formula; symmetry; system; theory; remark; theoretical smallest direct gap [eV]; experiment
Ga2Te5; C2/m; sheet, 1 layer; PBEsol+D3(BJ); -; 0.967; Ga2Te5 (I4/m): smallest direct gap 1.36 eV (film, optical absorption corrected for scattering)
orthorhombic CsAgCl2 (001) surface; -; 11.1 Å thin film; hybrid DFT (HSE06); -; 4.129; -
Sr1 Te3 (100) surface; P-42_1m; 3.9 Å thin film; DFT (r2SCAN); -; 1.053; -
TlGeI3; Pnma; -; hybrid DFT (HSE06); -; 2.722; -
alpha-cristobalite silicon(IV) oxide (001) surface; -; 7.0 Å thin film; hybrid DFT (HSE06); -; 5.415; bulk SiO2 (P42/mnm): optical gap 8.75 eV (single crystal, 290 K, optical absorption threshold)
ordered Sn0.25Ge0.75 (11-20) surface; R3m; 8.3 Å slab, dangling bonds saturated with H; DFT (r2SCAN); -; 1.209; -
Cl2 I2 Mg1 Rb2 (100) surface; I4/mmm; 10.2 Å thin film; HISS+SOC; -; 4.519; -
ordered Hg0.4Zn0.6Te (010) surface; Cm; 8.8 Å thin film; HSEsol; -; 1.912; -
In2O3; R-3; (11-20) surface, 5.5 Å film; hybrid DFT (HSE06); -; 2.567; bulk In2O3 (Ia-3): band gap 2.7 eV
KZnSb; P63/mmc; (11-20) surface, 6.7 Å film; hybrid DFT (HSE06); -; 1.428; -
Al5As2Sb3; Cm; (010) surface, 4.2 Å film; hybrid DFT (HSE06); -; 2.361; -
Ba1 Mo1 O6 Sb1 (11-20) surface; P312; 5.4 Å thin film; hybrid DFT (HSE06); doubtful; 0.663; -
C1 Ge4 Sn1 (100) surface; I-4m2; 3.8 Å slab, dangling bonds saturated with H; HISS; -; 1.045; -
Ca1 Mg1 P2 Se6; R3; atomically thin sheet, 3-layer stack; DFT (LDA); -; 2.036; -
ZnSiO3 (zinc metasilicate); R3m; -; sX-LDA; -; 4.581; -
BaSe3 (barium triselenide); Cmcm; -; hybrid DFT (HSE06); -; 1.159; BaSe3 (P-421m): smallest direct gap 1.7 eV (powder, optical absorption edge)